{"compound": "layered lithium chromite", "space_group": "R-3m, no. 166", "system": "+0.8% uniaxial strain along [0001]", "method": "rigid-ion Morse (force field)", "remark": "not the ground state", "strain energy per atom [meV/atom]": 0.295, "stress along the uniaxial loading direction (positive for tension) [GPa]": 1.342}
{"compound": "Bi8AuZnRh2", "space_group": "I4/mmm, no. 139", "method": "GGA-PBEsol", "remark": "without LO-TO splitting", "highest optical phonon frequency at Γ [cm^-1]": 131}
{"compound": "SnAg2SiTe4", "space_group": "P1, no. 1", "method": "optPBE-vdW", "remark": "doubtful: it includes the strain energy of another functional's geometry", "ΔHf [eV per atom]": 0.00}
{"compound": "Mn2C", "space_group": "P63/mmc, no. 194", "method": "GGA-PBEsol", "compression modulus [GPa]": 346}
{"compound": "Ta2NiCo6Si2", "space_group": "P3m1, no. 156", "method": "SevenNet-l3i5 (machine-learned potential)", "remark": "without LO-TO splitting", "highest optical phonon frequency at Γ [cm^-1]": 350}
{"compound": "Mo2VC2", "space_group": "R-3m, no. 166", "method": "optB88-vdW", "DOS within ~0.2 eV of EF [states/eV per atom]": 0.563}
{"compound": "Pd2ZrO6", "space_group": "P-31m, no. 162", "method": "r²SCAN", "compression modulus [GPa]": 217}
{"compound": "LaHfNO2", "space_group": "Pmma", "system": "at 7.5 GPa", "method": "r²SCAN", "a-axis lattice constant [Å]": 5.849, "cell parameter along the b axis [Å]": 3.925, "lattice parameter c [Å]": 5.874, "volumetric mass density [g cm⁻³]": 8.948, "average nearest-neighbor distance [Å]": 2.127, "d_min(N–first shell) [Å]": 2.032}
{"compound": "Mn3P", "space_group": "I-4, no. 82", "system": "-1.6% uniaxial strain along [001]", "method": "PBEsol+DMFT", "theoretical band gap [eV]": 0.00, "expt.": "unstrained Mn3P (I-4): band gap 0 eV (a metal, no gap)"}
{"compound": "NbZr2ScC4", "space_group": "Cmmm, no. 65", "method": "r²SCAN", "DOS within ~0.4 eV of EF [states/eV per atom]": 0.146, "relative energy E_rel (reference: P2/m ordering) [meV/atom]": -9.323}
{"compound": "Ag3NiCa4", "space_group": "Pmm2, no. 25", "method": "GGA-PBEsol", "average volume per atom [Å³ per atom]": 24.6}
{"compound": "Al3B3Sb4As2", "space_group": "P3m1, no. 156", "method": "GGA-PBEsol", "remark": "without LO-TO splitting", "highest optical phonon frequency at Γ [cm^-1]": 594}
{"compound": "HfTiNi2Si2", "space_group": "R3m", "method": "r²SCAN", "theoretical lowest direct band-gap energy E_dir [eV]": 1.192}
{"compound": "Au2Ag2Pt", "space_group": "Cm, no. 8", "method": "HSEsol", "DOS within ~0.2 eV of EF [states/eV per atom]": 0.247}
{"compound": "rutile vanadium(IV) oxide", "system": "-0.75% uniaxial strain along [110]", "method": "HSE06", "maximum spin magnetic moment on a single atom [μB]": 1.023}
{"compound": "Zn4Au4ScYSr2", "space_group": "C2/m, no. 12", "method": "vdW-DF3-opt1", "remark": "doubtful: it includes the strain energy of another functional's geometry", "ΔHf [eV per atom]": -0.64}
{"compound": "monoclinic tungstic oxide", "space_group": "P21/c, no. 14", "system": "+1% biaxial strain in the (010) plane", "method": "HSE06", "theoretical lowest direct band-gap energy E_dir [eV]": 2.559, "expt.": "unstrained WO3 (P21/c): smallest direct gap 3.5 eV (direct optical gap, photoelectrochemical)"}
{"compound": "AuCuLaGe2", "space_group": "I-4m2, no. 119", "method": "HSE06", "ΔHf [eV per atom]": -0.65}
{"compound": "V2SSe3", "space_group": "Pmm2, no. 25", "system": "on the lattice of Mo2SSe3", "method": "rVV10", "net magnetization [μB/atom]": 0.31}
{"compound": "AuZn", "space_group": "P4/mmm, no. 123", "system": "on the lattice of TaAu", "method": "PET-OMat-S (machine-learned potential)", "compression modulus [GPa]": 72, "expt.": "unstrained AuZn (Pm-3m): bulk modulus 138.4 GPa (single crystal, from measured elastic constants)"}
{"compound": "nickel (Ni)", "method": "GGA-PBEsol", "θD^el [K]": 515.5, "expt.": "Debye temperature 450 K (face-centered cubic, calorimetric, low-temperature specific heat)"}
{"compound": "BaAuP", "space_group": "P-6m2", "system": "+1.5% uniaxial strain along [0001], other dimensions held", "method": "HLE17", "theoretical band gap [eV]": 0.00}
{"compound": "PbSnRu", "space_group": "Ima2, no. 46", "method": "PBEsol+DMFT", "maximum long-time d-shell magnetic moment in the paramagnetic phase [μB]": 0.169, "largest unscreened (instantaneous) d-shell local moment [μB]": 1.474, "quasiparticle mass enhancement": 1.178}
{"compound": "In3Ni8Ag", "space_group": "R3m, no. 160", "system": "+1% biaxial strain in the (10-10) plane", "method": "GGA-PBEsol", "DOS within ~0.4 eV of EF [states/eV per atom]": 1.103, "strain energy per atom [meV/atom]": 1.552, "average of the two in-plane principal stresses (tension taken as positive) [GPa]": 1.916}